We ran HSE06 on Ca₃SiO (Imma, No. 74) (+0.5% [010] uniaxial strain) and found that its computed band gap is 0.59 eV. As measured, unstrained Ca3SiO (Imma) has a band gap of 0.87 eV (powder, diffuse reflectance).
We ran r2SCAN+D3(BJ) on InSbSe₃ (P3m1, No. 156) and found that its hole mass (harmonic mean over directions) is 0.544 m_e.
When RbVBr₃ (P6₃/mmc, No. 194) (+1.5% [1-100] uniaxial strain) is calculated with PBEsol, the largest spin moment on one atom is 2.590 μB, the energy relative to the unstrained cell is 0.473 meV/atom and the uniaxial stress, positive in tension is 0.369 GPa. Experimentally, unstrained RbVBr3 (hexagonal, P63/mmc) has an ordered moment of 1.5 μB (for V, extrapolated to 0 K).
When stibivanite (Sb2VO5) (C2/c) (spins ferromagnetic) is calculated with HSEsol, the largest spin moment on one atom is 1.052 μB.
We ran SevenNet-l3i5 (machine-learned potential) on In₃GaAl₂P₆ (C222, No. 21) and found that its bulk modulus is 65 GPa.
When PbBiAsO₅ (P-1, No. 2) is calculated with r2SCAN, the bulk modulus is 34 GPa.
When Ru₃Al₅ (C2/m, No. 12) (constrained to the Ni₃Al₅ lattice) is calculated with r2SCAN, the mean distance to the nearest neighbour is 2.446 Å and the mean distance from the Ru site to its 12 nearest neighbours is 2.602 Å.
We ran B3LYP on cubic silver tantalate (constrained to the KTaO₃ lattice) and found that its bulk modulus is 196 GPa.